[DFT-PBE] AgCuAl2 in P2/m, +2.4% biaxial strain in the (001) plane, other dimensions held: D(EF) = 0.328 states/eV per atom, average vF = 9.200 10⁵ m/s, total energy per atom referenced to zero strain = 11.15 meV per atom, mean in-plane stress σ∥ (positive = tensile) = 4.434 GPa
[DFT-PBE] YScAlN3 in P3m1, no. 156: unit-cell edge length a = 3.209 Å, c = 7.776 Å, D_calc = 4.858 g/cm³, mean NN distance = 2.230 Å
[DFT-r2SCAN] PtPdS4, sheet, -3% biaxial strain in its plane: ionisation energy = 6.46 eV
[DFT-PBEsol] In2AuGaP4 in Pmm2, no. 25, biaxially strained by +1.2% in the (100) plane: volume = 23.1 Å3/atom
[DFT-PBE] GeBi2S2Te2 in I-4m2, no. 119, under 8 GPa pressure: volume = 25.1 Å3/atom
[DFT-PBE] NaLaZr2O6 in P4/mmm, no. 123, under 12 GPa pressure: C33 = 397.7 GPa, C44 = 44.53 GPa
[DFT-PBE] PVO3 in P4mm, no. 99, under 5 GPa pressure: net magnetic moment μ = 0.24 Bohr magnetons per atom
[PBE0] CaO2 in I4/mmm, no. 139: theoretical E_gap = 5.79 eV
[DFT-PBEsol] Au2Te2Se, sheet, on the lattice of Bi2Te2Se: mean NN distance = 2.754 Å, thickness t measured between outermost atomic centres = 5.289 Å, Au-site bond length averaged over the 6 nearest neighbours = 2.797 Å
[DFT-HSE06] ordered ScI1.5Br1.5 in R3, no. 146: theoretical E_gap = 3.15 eV
[revPBE] BaSb2O6 in P-31m, no. 162: theoretical smallest valence-to-conduction band gap at the same k-point = 3.396 eV
[MACE-MPA-0 (machine-learned potential)] zinc-blende ZnS in F-43m, no. 216: G_Hill = 31.00 GPa, VRH-averaged elastic modulus E = 81.17 GPa, C11 = 93.14 GPa, C12 = 59.76 GPa, C44 = 46.87 GPa, isotropic Poisson ratio (VRH) = 0.309; vs lab value: shear modulus = 33 GPa (cubic, polycrystal, 293 K), Young's modulus = 74 GPa (polycrystal, CVD, treated at high temperature and pressure), C11 = 104.6 GPa (zincblende, 300 K), C12 = 62.7 GPa (zinc blende), C44 = 44.83 GPa (cubic, single crystal, 300 K, ultrasonic), Poisson's ratio = 0.32 (295 K, Voigt-Reuss-Hill average of measured elastic constants)
[BLYP] W6RuPt in P4/mmm, no. 123: volume = 16.4 Å3/atom
[DFT-r2SCAN] Ga2AlAsSb2 in Imm2, no. 44, biaxially strained by -2% in the (001) plane: unit-cell edge length a = 4.154 Å, cell length b = 4.162 Å, c = 18.23 Å, D_calc = 5.108 g/cm³, mean NN distance = 2.552 Å, minimum first-shell distance around Ga = 2.502 Å
[PBEsol+D3] ordered Mg0.4Zn0.6O in R3m, no. 160, -2% strain applied along the [0001] axis: volume = 11.7 Å3/atom
[vdW-DF2] Ca6Sb3Br2Cl in P31m, no. 157: theoretical E_gap = 1.41 eV
[DFT-PBEsol] ilmenite CdTiO3 in R-3, no. 148, biaxially strained by +1% in the (0001) plane: unit-cell edge length a = 5.294 Å, c = 14.70 Å, D_calc = 5.817 g/cm³, mean NN distance = 1.957 Å, minimum first-shell distance around Cd = 2.227 Å, maximum distance from Cd to its first-shell neighbors = 2.419 Å; vs lab value: unstrained CdTiO3 (ilmenite, R-3): a = 5.234, c = 14.822 Å (powder), density = 5.8 g/cm³
[DFT-PBEsol] B20 RhSn (remark: doubtful: the pseudopotential, basis or grid may have caused an error): volume = 17.8 Å3/atom; vs lab value: volume = 16.92 Å³/atom (diffraction)
[CHGNet 0.3.0+D3(BJ) (machine-learned potential)] Sb2Te3 in R-3m (remark: without LO-TO splitting): top zone-centre optical mode = 124 cm^-1; vs lab value: highest zone-centre phonon = 165 cm⁻¹ (rhombohedral, Raman spectroscopy)
[PET-OMAD-S (machine-learned potential)] hexagonal-diamond Ge in P63/mmc, no. 194, [11-20] axis strained by +3%, remaining dimensions unchanged: lowest optical-branch frequency at the BZ center (negative for an imaginary mode) = 56.02 cm^-1
[DFT-PBE] ordered SrHf0.5Ti0.5O3 in Amm2, no. 38, biaxially strained by -1.5% in the (100) plane: maximum distance from Sr to its first-shell neighbors = 3.087 Å, ε⊥ (normal to the (100) plane) = 0.879 %
[SevenNet-l3i5 (machine-learned potential)] Ba2SnNbO6 in P4/mmm, no. 123: lowest optical-branch frequency at the BZ center (negative for an imaginary mode) = 76.66 cm^-1
[PET-MAD-S 1.6 (machine-learned potential)] Pd8PI in P-4, no. 81: K0 = 120 GPa
[DFT-r2SCAN] Zr2VWSe8, 2D form (remark: not the ground state): WF = 5.35 eV